crystal, symmetry, system, experimental value, theory, remark, result
rhombohedral BiHg6Ag2SbO12, No. 148, -, -, BLYP, doubtful: it includes the strain energy of another functional's geometry, mixing energy relative to AgHg3SbO6 and AgHg3BiO6 in the R-3c structure 0.240 meV per atom
permingeatite (Cu3SbSe4), -, "Ag_Cu (site 1 of 2), 1 out of 12", -, optB86b-vdW, doubtful: it includes the strain energy of another functional's geometry, energy of substitution 0.34 eV
orthorhombic BiGaSr, No. 62, "V_Bi⁰, 24-atom supercell, referenced to the pure elements", -, PET-OMat-S (machine-learned potential), -, E_f 1.35 eV
orthorhombic platinum monosilicide, -, -, volume 14.95 Å³/atom (diffraction), OFR2, -, volume 15.0 Å³ per atom
Zr3TaW8, P3m1, -, -, HISS, -, volume 18.1 Å³ per atom
alpha-elemental tin, No. 227, "C_Sn, 1 out of 32", -, vdW-DF-cx, -, density of states within about 0.4 eV of the Fermi energy 0.122 states/eV per atom
monoclinic RuK2Br6, No. 12, -, -, r²SCAN+rVV10, -, largest atomic spin magnetic moment 1.515 μB
tetragonal HgP2, No. 96, "(001) surface, film thickness 4.9 Å", -, HISS, doubtful: it includes the strain energy of another functional's geometry, surface energy 0.42 J/m²